Relaxed structures from a DFT study of interstitial P in PbS (Fm-3m)

They can include metastable forms and reference structures, such as a clean host or a free molecule. Learned potentials proposed many of the starting structures, and made any amorphous part.

A periodic cell (PPb27S27, atomic moments summing to 0.7 μB), relaxed in DD-RSH-CAM:
55
Lattice="8.9129 0 -8.9129 0 8.9129 -8.9129 8.9129 8.9129 0" pbc="T T T"
P 12.465 11.245 -15.474
S 8.966 8.902 -14.821
S 14.809 14.871 -14.836
Pb 11.759 8.707 -14.75
S 11.383 12.485 -14.298
S 8.92 5.955 -11.859
S 5.939 8.903 -11.876
Pb 8.869 8.904 -11.861
S 11.882 8.9 -11.922
Pb 5.956 11.879 -11.864
S 14.8 11.877 -11.891
Pb 14.796 14.852 -11.882
Pb 11.864 17.795 -11.865
S 8.848 11.9 -11.827
S 11.879 14.867 -11.788
Pb 11.899 11.846 -11.636
S 3.012 8.885 -9.027
S 6.025 11.865 -8.955
Pb 11.858 14.892 -8.956
S 8.963 2.981 -8.876
S 5.976 5.944 -8.911
Pb 8.867 5.944 -8.92
S 11.908 5.939 -8.857
Pb 5.92 8.927 -8.911
S 8.938 8.908 -8.897
Pb 11.88 8.925 -8.923
S 14.885 8.9 -8.911
Pb 8.866 11.876 -8.935
Pb 14.839 11.885 -8.904
S 8.933 14.873 -8.878
S 11.952 11.884 -8.832
Pb 5.939 0.016 -5.952
S 5.891 2.986 -5.958
Pb 8.704 2.956 -5.968
Pb 5.957 5.967 -5.961
Pb 11.925 6.219 -6.044
Pb 8.881 8.887 -5.951
S 11.984 9.034 -6.022
Pb 8.874 14.826 -5.958
Pb 2.967 3.001 -5.943
S 2.939 5.891 -5.878
S 8.86 5.967 -5.907
S 6.068 8.884 -5.949
Pb 6.124 11.899 -5.889
S 9.031 11.858 -5.907
S 2.918 2.938 -3.094
Pb 2.931 5.912 -2.987
S 5.945 5.948 -2.953
Pb 8.892 5.914 -3.001
Pb 5.946 8.9 -2.995
Pb 8.903 11.873 -2.994
S 8.893 8.917 -2.925
Pb 2.894 2.99 -0.222
Pb 5.934 5.932 -0.03
Pb 8.912 8.909 -0.021

A periodic cell (PPb27S27, charge -1), relaxed in DD-RSH-CAM:
55
Lattice="8.9129 0 -8.9129 0 8.9129 -8.9129 8.9129 8.9129 0" pbc="T T T"
S 11.937 11.793 -14.97
S 14.969 14.789 -14.958
Pb 6.039 8.899 -14.895
S 8.925 8.904 -14.924
Pb 9.028 11.863 -14.867
P 12.454 14.361 -12.46
S 14.934 11.79 -11.983
S 9.034 5.905 -11.93
S 11.863 8.78 -11.94
S 5.987 8.925 -11.946
Pb 8.998 8.878 -11.889
S 8.926 11.845 -11.947
Pb 11.939 11.761 -11.851
Pb 5.99 11.853 -11.897
Pb 6.133 5.985 -11.835
S 11.204 15.308 -11.151
S 5.844 5.909 -8.985
Pb 8.968 5.913 -8.962
S 11.773 5.954 -9.037
Pb 0.081 8.87 -8.952
S 8.899 8.896 -8.972
Pb 11.91 8.883 -8.958
S 14.84 8.899 -8.974
S 5.942 11.828 -8.993
Pb 6.003 2.934 -8.93
S 8.884 2.914 -8.95
Pb 5.977 8.905 -8.913
S 2.963 8.986 -8.909
Pb 3.029 11.84 -8.914
Pb 8.965 11.871 -8.918
S 11.874 11.882 -8.944
Pb 5.987 14.828 -8.898
S 8.775 14.827 -8.9
Pb 3.045 5.869 -8.595
Pb 11.917 5.997 -6.154
S 5.988 2.905 -6.03
S 9.004 5.918 -5.973
S 5.975 8.884 -6.024
S 11.88 8.933 -6.04
S 8.942 11.841 -6.002
Pb 3.054 2.946 -5.922
Pb 0.024 5.912 -5.938
Pb 5.989 5.93 -5.938
Pb 3.04 8.911 -5.944
Pb 8.971 8.902 -5.936
Pb 6.009 11.878 -5.934
S 3.074 5.893 -5.802
Pb 3.112 0.056 -3.06
S 5.854 5.893 -3.079
S 2.996 2.854 -3.036
Pb 2.975 5.897 -2.958
Pb 8.659 5.865 -3.05
Pb 5.987 8.914 -2.985
S 8.841 8.933 -3.036
Pb 8.964 11.834 -2.975

A periodic cell (PPb27S27, charge -3), relaxed in DD-RSH-CAM:
55
Lattice="8.9129 0 -8.9129 0 8.9129 -8.9129 8.9129 8.9129 0" pbc="T T T"
S 11.666 11.732 -15.107
S 15.087 15.075 -15.133
S 8.956 8.872 -14.87
Pb 11.899 8.969 -14.845
P 13.372 13.419 -13.306
S 8.971 5.86 -11.905
S 5.888 8.93 -11.932
Pb 8.925 8.917 -11.894
Pb 14.854 8.961 -11.892
S 8.778 11.79 -11.901
Pb 6.067 5.99 -11.769
S 11.829 9.007 -11.842
S 15.117 11.703 -11.66
Pb 11.756 12.021 -11.749
S 11.596 15.097 -11.636
S 11.88 5.877 -8.977
S 14.859 8.871 -8.964
S 5.93 11.806 -9.038
Pb 5.969 2.933 -8.893
S 8.911 2.886 -8.909
S 5.914 5.873 -8.88
Pb 8.932 5.897 -8.903
Pb 2.95 5.953 -8.859
S 2.957 8.873 -8.871
Pb 5.932 8.925 -8.896
S 8.91 8.867 -8.917
Pb 11.899 8.916 -8.912
Pb 8.91 11.844 -8.902
S 8.901 14.784 -8.914
Pb 8.915 17.796 -8.91
S 11.893 11.801 -8.781
Pb 8.896 2.939 -5.962
S 5.947 3.011 -5.952
Pb 0.055 5.946 -5.963
Pb 11.822 5.966 -6.013
S 5.986 8.981 -5.995
Pb 6.027 12.039 -6.016
Pb 5.934 0.03 -5.937
Pb 3.01 3.001 -5.905
S 8.868 5.879 -5.939
S 2.99 5.953 -5.93
Pb 5.929 5.956 -5.924
Pb 8.911 8.919 -5.928
S 11.921 8.949 -5.905
S 9.037 11.804 -5.94
Pb 2.98 0.03 -2.978
Pb 0.039 2.928 -2.951
S 2.982 3.026 -2.986
Pb 5.913 2.993 -3.001
S 5.898 5.929 -3.029
Pb 2.995 5.96 -2.991
S 8.858 8.861 -2.968
Pb 8.852 5.949 -2.948
Pb 5.965 5.949 -0.061
Pb 2.956 2.935 -0.032

A periodic cell (PPb27S27, charge +1, atomic moments summing to 1.3 μB), relaxed in DD-RSH-CAM:
55
Lattice="8.9129 0 -8.9129 0 8.9129 -8.9129 8.9129 8.9129 0" pbc="T T T"
P 12.634 11.249 -15.595
S 8.961 8.911 -14.877
S 14.838 14.777 -14.866
S 11.462 12.375 -14.427
S 8.934 5.927 -11.911
Pb 5.955 5.965 -11.861
S 5.959 8.89 -11.897
Pb 8.905 8.9 -11.873
S 11.905 8.917 -11.94
Pb 6.005 11.876 -11.85
S 8.917 11.879 -11.893
S 14.861 11.866 -11.918
Pb 8.939 14.834 -11.915
S 11.898 14.866 -11.874
Pb 11.902 17.781 -11.867
Pb 11.933 11.859 -11.673
S 2.965 8.813 -8.992
S 6 11.859 -8.987
Pb 8.876 11.875 -8.979
Pb 11.891 14.879 -8.972
Pb 8.921 17.791 -8.951
S 8.938 2.953 -8.924
S 5.955 5.924 -8.936
S 11.889 5.86 -8.908
Pb 8.891 5.962 -8.928
Pb 5.944 8.921 -8.909
S 8.915 8.892 -8.934
Pb 11.9 8.913 -8.933
S 14.847 8.889 -8.916
S 11.924 11.81 -8.857
Pb 14.854 11.874 -8.913
Pb 5.965 14.825 -8.938
S 8.921 14.843 -8.934
Pb 5.958 0.002 -5.96
S 5.888 2.901 -5.995
Pb 8.704 2.943 -5.995
Pb 3.001 2.985 -5.974
S 8.897 5.945 -5.961
Pb 6.001 5.968 -5.951
Pb 11.953 6.191 -6.017
Pb 8.892 8.866 -5.959
S 11.935 9.013 -6.002
S 9.011 11.875 -5.965
Pb 8.922 14.863 -5.964
S 2.954 5.902 -5.934
Pb 2.906 8.693 -5.888
S 6.018 8.816 -5.945
Pb 6.245 11.946 -5.817
S 2.989 2.971 -3.078
S 5.957 5.929 -2.987
Pb 2.994 5.956 -2.981
Pb 5.984 8.876 -2.98
S 8.929 8.903 -2.988
Pb 8.934 11.878 -2.993
Pb 2.86 3.021 -0.301
